compound	space group	case	method	remark	result	lab value
cubic perovskite SnPbO3	-	-	GW (G₀W₀@PBE)	-	computed electronic band gap 2.75 eV	SnPbO3 (Fd-3m): band gap 2.8 eV (powder, UV-vis diffuse reflectance)
V2LuLaO8	#119	-	PBE	-	formation energy per atom -2.98 eV per atom	-
Si5Ge7	#8	-	GFN1-xTB (tight binding)	without LO-TO splitting	maximum zone-center phonon frequency (no LO-TO splitting) 431 1/cm	-
LuLaO3	#156	-	PBEsol	-	frequency of the lowest Γ-point optical mode (negative values denote imaginary frequencies) 100.0 1/cm; average ε∞ 4.606; long-wavelength refractive index n∞ averaged over polarisation directions 2.146; linear birefringence (e-ray index minus o-ray index) -0.035	-
ordered Zn2Ge0.5Si0.5O4	#82	-	PBE	doubtful	direction-averaged hole mass mh (harmonic mean) 3.232 m_e	-
In2GaTe2S2	Pm	+2% uniaxial strain along [100]	PBE+D3(BJ)	-	maximum first-shell bond length around gallium 3.126 Å; mean transverse normal strain -0.522 %	-
WC-type NbN	#187	-	rSCAN	doubtful: it includes the strain energy of another functional's geometry	energy relative to the rock-salt phase -221.7 meV atom⁻¹	-
W3MoGeSi7	Pmm2	-	r2SCAN	-	unit-cell edge length a 3.225 Å; unit-cell parameter b 6.455 Å; lattice constant c 7.852 Å; ρ_calc 9.312 g/cm^3; average nearest-neighbor distance ⟨dNN⟩ 2.587 Å; minimum first-shell distance around W 2.592 Å	-
In	R-3m	-	r2SCAN	-	electronic DOS in a window of about ±0.4 eV centered on the Fermi energy 0.417 states/eV per atom	-
fluorite-type CoSi2	#225	-0.8% biaxial strain in the (001) plane	vdW-DF2	-	frequency of the lowest Γ-point optical mode (negative values denote imaginary frequencies) 281.7 1/cm	-
MnCuRbN2	#115	at 4.5 GPa	PBE	-	volumetric change -6.037 %	-
ZnPbSeTe	#69	at 4 GPa	PET-OMat-S (machine-learned potential)	doubtful: it relaxed to a cell whose proportions differ from the given one's by over 8%	atomic volume 25.1 Å³/atom	-
W4VN5	I4/m	at 3 GPa	PET-OMat-S (machine-learned potential)	-	atomic volume 10.0 Å³/atom	-
ordered SrZn2.5Cd2.5	#187	-	PET-OMat-S (machine-learned potential)	-	bulk modulus 43 GPa	-
TiNbSnSrO6	#216	at 5 GPa	PBEsol	-	computed electronic band gap 0.00 eV	-
Zr2CN	#123	+1.5% biaxial strain in the (100) plane	PBEsol+SOC	-	computed electronic band gap 0.00 eV	-
AuLi2Sb	#216	+1.6% uniaxial strain along [111]	PBE	-	electronic DOS in a window of about ±0.2 eV centered on the Fermi energy 0.086 states/eV per atom	-
PtPI	-	two-dimensional crystal, +2% biaxial strain in its plane	PBE	doubtful	ionization energy 4.43 eV	-
ordered Hf0.5Ti0.5Si2	#38	-	PBE	-	atomic volume 15.4 Å³/atom	-
In3GaO6	R3	-	PBE+D3(BJ)	doubtful	direction-averaged hole mass mh (harmonic mean) 1.720 m_e	-
Cr4TaC5	#166	-	PET-OMat-S (machine-learned potential)	-	atomic volume 9.1 Å³/atom	-
NiCoFe2	#47	-	WC	-	net spin moment 1.85 μB per atom	-
IrCo3GeSi3	R3	at 7.5 GPa	PBEsol	-	atomic volume 11.3 Å³/atom	-
PbSiN2	#156	+0.5% biaxial strain in the (0001) plane	LDA	-	direction-averaged hole mass mh (harmonic mean) 0.442 m_e	-